Q: What does PBEsol give for a L10 PtFe(110) slab (d$_{slab}$ = 7.6 Å)?
A: The magnetic moment is 1.68 μB per atom.

Q: What does r²SCAN+rVV10 give for a FeB$_4$(010) slab in Pnnm, #58 (d$_{slab}$ = 5.3 Å)?
A: The magnetic moment is 0.20 μB per atom.

Q: What does LDA give for the (010) surface of Ir5CoAl6 in Cmmm (19.1 Å film)?
A: The magnetic moment is 0.00 μB per atom.

Q: What does PW91 give for a fcc Ni(111) slab (d$_{slab}$ = 6.0 Å)?
A: The magnetic moment is 0.65 μB per atom.

Q: What does AM05 give for a L12 Ni$_3$Pd(111) slab (d$_{slab}$ = 4.2 Å)?
A: The magnetic moment is 0.60 μB per atom.

Q: What does rev-vdW-DF2 give for a sheet of MnSSe in P2/m (1 layer)?
A: The magnetic moment is 0.90 μB per atom.

Q: What does PBE give for a (100)-cut slab of InAu$_3$ (~7 Å thick, outermost Au replaced by Co)?
A: The magnetic moment is 0.83 μB per atom.

Q: What does PBE give for NbCrS$_2$Se$_2$ in P2/m, #10?
A: The magnetic moment is 0.44 μB per atom.

Task: estimate the PBEsol result for the (110) surface of Fe2CoAl in P4/mmm (5.7 Å film).
Answer: magnetic moment 1.54 μB per atom

Q: What does PBE give for the (10-10) surface of hexagonal FeGe in P6/mmm (5.7 Å film)?
A: The magnetic moment is 0.95 μB per atom.

Task: estimate the WC result for an AlGaMn$_2$(110) slab in Pmmm, #47 (d$_{slab}$ = 13.0 Å).
Answer: magnetic moment 1.28 μB per atom

Task: estimate the PBEsol result for a Ni$_2$CoFe$_2$(110) slab in I4mm, #107 (d$_{slab}$ = 6.9 Å).
Answer: magnetic moment 1.73 μB per atom

Task: estimate the r2SCAN result for a MoGeO$_4$(010) slab in Cmmm, #65 (d$_{slab}$ = 10.1 Å) (remark: not the ground state).
Answer: magnetic moment 0.27 μB per atom

Task: estimate the revPBE result for a VWNb$_2$O$_8$(010) slab in Cmm2, #35 (d$_{slab}$ = 6.8 Å) (remark: not the ground state).
Answer: magnetic moment 0.23 μB per atom

Task: estimate the PBEsol result for a ScGdO$_3$(001) slab in Pnma, #62 (d$_{slab}$ = 5.4 Å).
Answer: magnetic moment 1.40 μB per atom

Q: What does PBE give for a MnP-type CrP(001) slab (d$_{slab}$ = 8.9 Å) (remark: doubtful)?
A: The magnetic moment is 0.40 μB per atom.

Q: What does PBEsol give for the (110) surface of IrCoAl2 in P4/mmm (4.1 Å film)?
A: The magnetic moment is 0.23 μB per atom.

Q: What does PBEsol give for hexagonal MnSb?
A: The magnetic moment is 1.60 μB per atom.
As measured, it has a saturation moment per atom of 1.75 μB.

Task: estimate the HSE06 result for a WNiO$_4$(001) slab in P2/c, #13 (d$_{slab}$ = 9.8 Å).
Answer: magnetic moment 0.33 μB per atom

Task: estimate the PBE result for a FeRu(110) slab in Pm$\bar{3}$m, #221 (d$_{slab}$ = 6.3 Å).
Answer: magnetic moment 1.60 μB per atom

Q: What does PBEsol give for Mo8MnCoPt2Ni4 in I4/mmm?
A: The magnetic moment is 0.08 μB per atom.

Q: What does vdW-DF-C09 give for MnMgGe in P4/nmm, #129?
A: The magnetic moment is 0.68 μB per atom.

Q: What does PBEsol give for NiPdCoFe$_3$ in Cm, #8?
A: The magnetic moment is 1.73 μB per atom.

Task: estimate the revPBE result for a CuNiCo(110) slab in Imm2, #44 (d$_{slab}$ = 10.1 Å).
Answer: magnetic moment 0.79 μB per atom

Task: estimate the PBEsol result for the (11-20) surface of FePd in R-3m (5.3 Å film).
Answer: magnetic moment 1.66 μB per atom

Task: estimate the PBEsol result for CuCo$_2$ in P$\bar{3}$m1, #164.
Answer: magnetic moment 1.06 μB per atom

Task: estimate the PBEsol result for the (110) surface of Heusler FeCo2In in Fm-3m (4.2 Å film).
Answer: magnetic moment 1.37 μB per atom

Q: What does PBE give for L10 NiFe in P4/mmm?
A: The magnetic moment is 1.58 μB per atom.
In experiments on Fe0.5Ni0.5 (alloy, Fm-3m), the saturation moment per atom is 1.65 μB (magnetisation).

Q: What does LDA give for VHfS$_4$ in Pc, #7?
A: The magnetic moment is 0.17 μB per atom.

Task: estimate the PBEsol result for a PdCo$_3$(110) slab in Pmmm, #47 (d$_{slab}$ = 6.2 Å).
Answer: magnetic moment 1.44 μB per atom

Q: What does PW91 give for a (110)-cut slab of Al (~7 Å thick, outermost Al replaced by Fe)?
A: The magnetic moment is 0.43 μB per atom.

Task: estimate the vdW-DF-C09 result for a NiCo$_2$Fe$_2$(001) slab in C2/m, #12 (d$_{slab}$ = 10.9 Å).
Answer: magnetic moment 1.89 μB per atom